{"formula": "ReSTe", "sg": "#216", "xc": "r²SCAN", "volume [Å³/atom]": 21.7, "expt.": "volume 21.19 Å³/atom (diffraction)"}